First-principles data

| compound | space group | system | method | volume per atom [Å³ per atom] | experiment |
|---|---|---|---|---|---|
| Ga4AlN2As3 | R3m | - | PBEsol | 17.6 | - |
| TiGeO₄ | I4̄ | - | PBEsol | 21.1 | - |
| Cr | Pm3̄n | - | MEAM (force field) | 12.5 | Cr (Im-3m): volume = 11.99 Å³/atom (diffraction) |
| Li₂HPS₄ | P1 | - | GAM | 19.8 | - |
| Al2AgAuO4 | P-6m2 | - | r2SCAN | 11.1 | - |
| In₄AuCuSr₂ | Amm2 | - | PBEsol | 24.3 | - |
| PdTaTe₄ | Cm | -0.5% biaxial strain in the (100) plane | r²SCAN+rVV10 | 26.6 | - |
| Ni₃Co₃FeMn | Cccm | - | vdW-DF2 | 12.0 | - |